DFT results

MgScNi (P4/mmm) | HSEsol | theoretical band gap 0.0 eV
NaHgBiF<sub>6</sub> (P3), neutral F vacancy defect (Vac<sub>F</sub>) (next to 1 Bi, 8 F, 2 Hg and 1 Na), 27-atom simulation cell | HSE06 | average outward relaxation of the first-neighbor shell around the defect 0.023 Å | max. displacement of host atoms 0.567 Å
Ti2Sn3SSe9 (P1), Bi substituting for Se (site 6 of 9), 1 in 18 | r2SCAN+D3(BJ) (remark: doubtful: it includes the strain energy of another functional's geometry) | substitution energy E<sub>sub</sub> 0.4 eV
LaCoPdSb<sub>2</sub>(110) surface (P4/nmm), t<sub>film</sub> = 9.0 Å | HSE12s | electronic DOS in a window of about ±0.2 eV centered on the Fermi energy 0.501 states/eV per atom
In<sub>2</sub>B<sub>25</sub>P<sub>27</sub> (Imm2), near configuration | PBEsol | pair association energy (negative favors association) -0.311 eV
Pt2AgSn4 (R-3m) | r2SCAN-L | electronic DOS in a window of about ±0.4 eV centered on the Fermi energy 0.364 states/eV per atom
Bi<sub>2</sub>Sb<sub>4</sub>S<sub>3</sub>Te<sub>6</sub> (Cm), sheet, 2 layers thick | HISS (remark: doubtful) | EA 4.5 eV
Li<sub>2</sub>CaPbCl<sub>6</sub> (R3), neutral Ca-on-Li antisite (Ca<sub>Li</sub>) (site 2 of 2), 30-atom simulation cell | PBEsol | total spin magnetic moment of the cell 1 μ_B | maximum spin magnetic moment on a single atom 0.311 μ_B
BiTeO<sub>4</sub> (P1), Sb incorporated on the Te sublattice (Sb<sub>Te</sub>) (3-fold site), 1/8 substitution | r²SCAN | total spin magnetic moment of the cell 1 μ_B | maximum spin magnetic moment on a single atom 0.148 μ_B
PbCd<sub>3</sub>Se<sub>2</sub>Te<sub>2</sub>(010) surface (Amm2), t<sub>film</sub> = 15.1 Å | MS-PBEl | VBM depth below vacuum 5.1 eV
Ti3Al (P63/mmc), Cu substituting for Al, 1 in 12 | PBEsol (remark: doubtful) | total spin magnetic moment of the cell 0.292 μ_B | maximum spin magnetic moment on a single atom 0.019 μ_B
MoVSe<sub>4</sub> (Pm), sheet, 2 layers thick | LDA | theoretical band gap 0.0 eV
Ca<sub>3</sub>HfZr<sub>2</sub>N<sub>6</sub> (C2/m) | PET-OMat-S (machine-learned potential) | G<sub>Hill</sub> 123.1 GPa | isotropic Young's modulus in the Voigt–Reuss–Hill (VRH) scheme 293.7 GPa | ν<sub>H</sub> 0.193 | longitudinal sound velocity v<sub>l</sub> (polycrystalline) 7.426 km s⁻¹ | isotropic aggregate V<sub>S</sub> 4.580 km s⁻¹ | Debye temperature derived from elastic moduli 634.4 K
PdAu<sub>3</sub>Ag<sub>5</sub>Sn<sub>3</sub> (P3m1), neutral Pd vacancy defect (Vac<sub>Pd</sub>), supercell size: 48 atoms, reference: pure elements | SevenNet-l3i5 (machine-learned potential) | formation enthalpy 0.8 eV
MgCdSSe (P3m1), neutral Cd vacancy defect (Vac<sub>Cd</sub>) (site 1 of 3), supercell size: 48 atoms, reference: pure elements | LAK (remark: doubtful: it includes the strain energy of another functional's geometry) | formation enthalpy 4.0 eV
BaAuZnGa<sub>2</sub> (I-4m2) | PET-OMat-S (machine-learned potential) | G<sub>Hill</sub> 13.87 GPa | isotropic Young's modulus in the Voigt–Reuss–Hill (VRH) scheme 37.93 GPa | elastic modulus C<sub>11</sub> 80.30 GPa | elastic modulus C<sub>12</sub> 16.17 GPa | elastic modulus C<sub>13</sub> 45.76 GPa | elastic modulus C<sub>33</sub> 54.90 GPa
RbLiAg<sub>2</sub>Br<sub>4</sub> (I222), neutral Br vacancy defect (Vac<sub>Br</sub>), supercell size: 32 atoms, reference: pure elements | HSE06 (remark: doubtful: it includes the strain energy of another functional's geometry) | formation enthalpy 3.3 eV
orthorhombic antimony selenide (Pnma), sheet, 1-layer-thick film | LDA | VBM depth below vacuum 5.5 eV; vs expt.: Sb2Se3 (orthorhombic, Pbnm setting, Pnma): ionisation energy 5.13 eV ((100) face, XPS valence band edge and secondary electron cut-off)
Hf<sub>4</sub>S<sub>4</sub>SeTe<sub>3</sub> (P1), Sb incorporated on the Te sublattice (Sb<sub>Te</sub>) (site 3 of 3), 1/6 substitution | rev-vdW-DF2 (remark: doubtful: it relaxed to a cell whose proportions differ from the given one's by over 8%) | substitution energy E<sub>sub</sub> 1.2 eV
InScN2 (Pmc21), neutral In vacancy, 32-atom cell, from the pure elements | PBEsol | formation enthalpy 6.8 eV
Sc<sub>4</sub>BiSe<sub>3</sub> (Pmmm), neutral Se self-interstitial (Se<sub>i</sub>), supercell size: 32 atoms, reference: pure elements | PET-OMAD-S (machine-learned potential) | formation enthalpy 2.0 eV
rocksalt zirconium carbide (Fm-3m), Cd incorporated on the Zr sublattice (Cd<sub>Zr</sub>), doped with 25% cadmium | r²SCAN | electronic DOS in a window of about ±0.4 eV centered on the Fermi energy 0.318 states/eV per atom
Mg<sub>8</sub>O<sub>2</sub>AsS<sub>5</sub> (P1), near configuration | PBEsol | pair association energy (negative favors association) -1.466 eV
Ba2SbAs3P2 (P1) | PET-OMAD-S (machine-learned potential) | E<sub>f</sub> -0.6 eV/atom
ε-titanium monoxide | GFN1-xTB (tight binding) | electronic DOS in a window of about ±0.4 eV centered on the Fermi energy 1.363 states/eV per atom
Ga<sub>2</sub>Al<sub>4</sub>N<sub>3</sub>P<sub>3</sub> (Cm), Si incorporated on the Ga sublattice (Si<sub>Ga</sub>) (4-fold site), 1/4 substitution | r²SCAN | substitution energy E<sub>sub</sub> 0.8 eV
NbCu<sub>2</sub>(10-11) surface (P6/mmm), t<sub>film</sub> = 10.5 Å | HSE06 (remark: doubtful: it includes the strain energy of another functional's geometry) | specific surface energy 2.1 J/m2
La<sub>3</sub>AlS<sub>6</sub> (R3) | HSE06 | mass per unit volume 4.154 g/cm³ | average nearest-neighbor distance ⟨d<sub>NN</sub>⟩ 2.567 Å | unit cell dimension a 7.024 Å | c lattice constant 17.85 Å | mean interatomic distance between lanthanum and its 6 nearest neighbouring atoms 2.895 Å | mean interatomic distance between aluminum and its 6 nearest neighbouring atoms 2.453 Å
FeSi2 (Cmce), Be substituting for Si (site 1 of 2), 6.25% Be | PBEsol+DMFT | largest persistent d-electron local moment in the paramagnet 1.081 μ_B | maximum equal-time d-shell moment 1.881 μ_B
Mg<sub>3</sub>Cd<sub>3</sub>S<sub>2</sub>Se<sub>4</sub> (Cm), neutral Mg vacancy defect (Vac<sub>Mg</sub>) (site 2 of 3), 36-atom simulation cell | PBEsol (remark: doubtful: the moment doesn't fit the electron count, so bands are partly filled on this k-mesh) | theoretical largest spacing between adjacent energy levels near the Fermi level 1.442 eV | theoretical energy gap between occupied and unoccupied states 0.000 eV
CaCuO2 (P4/mmm), Sn substituting for Cu, 1 in 8 | PBEsol | electronic DOS in a window of about ±0.4 eV centered on the Fermi energy 0.119 states/eV per atom
As<sub>2</sub>PS<sub>6</sub> (P-31m) | r2SCAN+D3(BJ) | electronic DOS in a window of about ±0.4 eV centered on the Fermi energy 0.273 states/eV per atom | G<sub>Hill</sub> 14.58 GPa | isotropic Young's modulus in the Voigt–Reuss–Hill (VRH) scheme 38.19 GPa | ν<sub>H</sub> 0.310